Calculated properties

MgSb2O6 (P-31m, trigonal) was studied in HSE, where its E_form equals -1.72 eV atom⁻¹. In the lab, MgSb2O6 (P42/mnm) shows a formation enthalpy of -1733 kJ/mol (at 298 K, from the Gibbs energy and entropy).